La3Bi2Se [Immm]; HSE; volume 33.7 Å³/atom
Ti3S2Te4 [P3m1], at 2 GPa; r2SCAN+rVV10; volume 23.5 Å³/atom
MgCdZnS3 [P3m1, no. 156], -3.6% biaxial strain in the (0001) plane; r²SCAN; volume 21.4 Å³/atom
Y4MgAg [P4/mmm, no. 123]; MACE-MPA-0 (machine-learned potential); volume 28.5 Å³/atom
HfTiMoZn [P4mm]; optB88-vdW; volume 17.2 Å³/atom
NbCo2B2 [I4/mmm]; GAM; volume 9.4 Å³/atom
NaLiZnSe2 [P3m1, no. 156]; MACE-MPA-0 (machine-learned potential); volume 21.8 Å³/atom
NaFeO3 [R-3c, no. 167]; CHGNet 0.3.0 (machine-learned potential) (remark: not the ground state); volume 11.0 Å³/atom
In2B2AsP3 [Pm]; HSE; volume 18.2 Å³/atom
CdMg3S2Te2 [Pm]; r²SCAN; volume 28.5 Å³/atom
In6N2P2SbAs [P1, no. 1]; HSE; volume 23.4 Å³/atom
Rh (rhodium metal) [P63/mmc, no. 194]; r2SCAN+rVV10; volume 13.6 Å³/atom [experiment: Rh (Fm-3m): volume = 13.75 Å³/atom (diffraction)]
Ta2MoSi6 [C222, no. 21]; MS-B86bl; volume 14.1 Å³/atom
RbKO2 [C2/c]; HSE; volume 20.8 Å³/atom
Sb2Se2Te [R-3m, no. 166], at 6 GPa; r2SCAN+D3(BJ); volume 25.7 Å³/atom [experiment: Sb2Se2Te (R3m) at ambient pressure: volume = 28.79 Å³/atom (diffraction)]
L12 Pt3In; PET-OMAD-S (machine-learned potential); volume 15.9 Å³/atom [experiment: volume = 15.86 Å³/atom (diffraction)]